First-principles data

Pb2FeNbO6 [Fm-3m, No. 225], keeping the Pb2AlNbO6 lattice; PBEsol; calculated band gap 0.00 eV [expt.: unstrained PbFe0.5Nb0.5O3 (perovskite, Cm): band gap 2.67 eV (ceramic)]
C12F8N4S2 [C2/m, No. 12]; PBE0; calculated smallest direct gap 2.178 eV